Ni2FeNbO6 (space group R3) / r2SCAN+U / calculated band gap 2.5 eV
SiO2 (space group Cmc21) / DFT-HSE06 / calculated least direct gap 7.68 eV [lab value: SiO2 (P42/mnm): optical gap = 8.75 eV (single crystal, 290 K, optical absorption threshold)]
CoRh3Zn4 (space group Im-3m) / DFT-r2SCAN / net magnetic moment 0.0 μB per atom
BaLaMnF7 (space group P212121) / r2SCAN+U / formation energy -3.9 eV per atom
BAsF6 (space group P63/mmc) / r2SCAN+rVV10 / formation energy -2.4 eV per atom
Co4Pd4SnGe3 (space group Amm2), double counting: fixed, bands: pbesol, kelvin: 600 / PBEsol+DMFT at 600 K with a fixed double counting, paramagnetic / paramagnet's gap by DMFT 0.0 eV / mass enhancement by DMFT 2.31 / electronic heat capacity coefficient γ by DMFT, per formula unit 89.0 mJ/(mol K²) / paramagnet's largest lasting local moment along one axis by DMFT 0.74 μB / largest instantaneous local moment along one axis by DMFT 1.54 μB
Mg2Be2ON2 (space group R-3m) / diffusion Monte Carlo on cohesion (with LDA's fixed nodes) / cohesive energy by diffusion Monte Carlo 4.91 eV per atom
Co3Pt2O7 (space group P-3c1) / DFT-r2SCAN / volume 10 Å³ per atom
KTl8ScTe6 (space group I4/m) / r2SCAN+rVV10 / calculated band gap 0.6 eV
AuS (space group C2/m), without spin polarization / r2SCAN+rVV10 / formation energy 0.0 eV per atom
Co4Rh5Pt (space group C2221) / r2SCAN+DMFT at 600 K with a fixed double counting / magnetic ions' share of the states at the poorer edge of the gap by DMFT, taken as 0 if there is no gap or a wide band sets it 0.00 %
ScNb2O6 (space group P21/c) / DFT-r2SCAN / volume 12 Å³ per atom
IrWSe5 (space group P-3m1) / r2SCAN+rVV10 / volume 21 Å³ per atom
ordered Ba0.5Sr0.5CuO2 (space group P42/nnm) / r2SCAN+U / largest atomic moment 0.51 μB / magnetisation 0.00 T / lead of parallel spins over the best other order -101 meV per magnetic atom
YCoTiI7 (space group P-1) / r2SCAN+U+rVV10 / density 4.96 g/cm³
HoCoFeCl7 (space group P-1) / r2SCAN+U+rVV10 (remark: 4f levels left out) / calculated least direct gap 2.49 eV
AuMoTe4 (space group P21), without spin polarization / r2SCAN+rVV10 / density 8.00 g/cm³ / cohesive energy 3.42 eV/atom / states at Fermi level 0.267 per eV per atom
GaSiAsO5 (space group P21/c) / r2SCAN+rVV10 / density 3.75 g/cm³ / energy above competing phases 150 meV/atom / cohesive energy 5.22 eV/atom
CaZnUO5 (space group P21/c) / DFT-r2SCAN / net magnetic moment 0.0 μB per atom
ordered ZnSe0.5S0.5 (space group I-42d), shells: S 3p Se 4p Zn 3d / PBEsol-1/2 on S 3p, Se 4p and Zn 3d / excess of the least direct gap over the band gap in PBEsol-1/2 on S 3p, Se 4p and Zn 3d 0.00 eV
Cu4AlP2 (space group Pmm2) / r2SCAN+rVV10 / net magnetic moment 0.0 μB per atom
CuHfTaTe5 (space group P21/m) / r2SCAN+rVV10 / formation energy -0.5 eV per atom
Na3VO4 (space group P63mc) / DFT-r2SCAN / net magnetic moment 0.0 μB per atom
Ca2TaCrC2N2 (space group P63/mmc) / DFT-r2SCAN / shear modulus 127 GPa / Young's modulus 308 GPa